Computed values

[GGA-PBE] Au₂CaBaSi₂ [Pmm2]: density of states N(E) averaged over approximately E_F ± 0.2 eV = 0.581 states/eV per atom
[SevenNet-l3i5 (machine-learned potential)] KLaSn2O6 [P4/mmm], +3% biaxial strain in the (001) plane: strain energy = 21.22 meV atom⁻¹, average in-plane normal stress (+ tensile, − compressive) = 7.845 GPa
[r2SCAN+rVV10] PbSi₃C₃Sn [P3m1]: lattice parameter a = 3.121 angstrom, lattice parameter c = 14.30 angstrom, mass density = 6.141 g cm⁻³, average nearest-neighbour interatomic distance = 2.052 angstrom, distance from carbon to the closest atom in its first coordination shell = 1.894 angstrom, longest C–neighbour distance in the first coordination sphere = 1.910 angstrom
[MACE-MPA-0 (machine-learned potential)] SnNiC [F4̄3m]: stiffness matrix element C11 = 96.74 GPa, stiffness matrix element C12 = 121.6 GPa, stiffness matrix element C44 = -51.77 GPa
[MACE-MPA-0 (machine-learned potential)] NiCo₂ [P4/nmm]: E_form = 0.00 eV per atom
[GGA-PBEsol] rhombohedral NbKO₃ [R3m]: E_form = -2.62 eV per atom [experiment: NbKO3 (orthorhombic perovskite, Amm2): formation enthalpy = -1336 kJ/mol (powder, 298 K, oxide melt solution calorimetry with thermochemical cycle)]
[GGA-PBE] ZnHgTe2 [R3m], -2% biaxial strain in the (0001) plane: strain energy = 6.771 meV atom⁻¹, average in-plane normal stress (+ tensile, − compressive) = -1.544 GPa
[GFN1-xTB (tight binding)] Ti₃HfO₈ [C2/m], (001) in-plane biaxial strain of +3.6%, no out-of-plane cell relaxation: strain energy = 23.99 meV atom⁻¹, average in-plane normal stress (+ tensile, − compressive) = 10.16 GPa
[MACE-MPA-0 (machine-learned potential)] ZnCs₄PAs [R3m]: stiffness matrix element C11 = 20.20 GPa, stiffness matrix element C12 = 7.41 GPa, stiffness matrix element C13 = 6.19 GPa, stiffness matrix element C33 = 24.10 GPa, stiffness matrix element C44 = 0.28 GPa
[GGA-PBE] Fe5Ni2 [C2/m], +2.4% biaxial strain in the (001) plane: longest Fe–neighbour distance in the first coordination sphere = 2.928 angstrom, perpendicular strain ε_⊥ along the (001) normal = -1.631 %
[GGA-PBEsol] Ni₄Pt₄GeSi₇ [Pm], -1.2% equibiaxial strain in (001): density of states N(E) averaged over approximately E_F ± 0.4 eV = 0.306 states/eV per atom, strain energy = 4.245 meV atom⁻¹, average in-plane normal stress (+ tensile, − compressive) = -4.203 GPa
[PBE+U] CoLaBaO₄ [Aea2]: E_form = -2.73 eV per atom
[GGA-PBE] ZnIn₂Ge [Cmcm] (remark: doubtful): density of states N(E) averaged over approximately E_F ± 0.2 eV = 0.370 states/eV per atom
[r²SCAN] TiBaO₃ [Pm3̄m], lattice fixed to that of BaTaO₃: calculated E_g (direct) = 2.186 eV [experiment: unstrained TiBaO3 (Pm-3m): band gap = 3.41 eV (thermal gap from high-temperature equilibrium conductivity (above 600 C), conductivity minimum vs PO2)]
[SCAN] zinc blende AlP: V/N = 20.4 Å3/atom
[PET-MAD-S 1.6 (machine-learned potential)] CsCd4As3 [P4/mmm] (remark: without LO-TO splitting): ω_max(Γ) = 183 1/cm
[GGA-PBEsol] HfSiC2 [P3m1]: E_form = -0.06 eV per atom
[GFN1-xTB (tight binding)] SnGe₆Si [P3m1], [0001] axis strained uniaxially by -1.5%: V/N = 24.8 Å3/atom
[DFT-LDA] spinel Ge₃N₄, +1% equibiaxial strain in (111): V/N = 9.9 Å3/atom
[PET-OMat-S (machine-learned potential)] trigonal Se [P3221]: frequency of the lowest Γ-point optical mode (negative values denote imaginary frequencies) = 82.86 1/cm
[HSE] anatase-type ZrO2 [I41/amd], -1% biaxial strain in the (110) plane: calculated energy gap = 5.54 eV [experiment: unstrained ZrO2 (phase not stated): band gap = 5.8 eV (indirect)]
[r2SCAN+rVV10] Bi₄S₃Te₃ [C2/m] (remark: doubtful: the gap is so narrow that the bands may be crossed or inverted): calculated E_g (direct) = 0.160 eV [experiment: Bi2Te1.5S1.5 (alloy, R-3m): band gap = 0.2 eV (ARPES at 10-80 K)]
[HSE06@PBE] MgNaHCl₂ [P2/m]: calculated E_g (direct) = 5.712 eV
[WC] CdSe, sheet (remark: doubtful): VBM depth below vacuum = 6.06 eV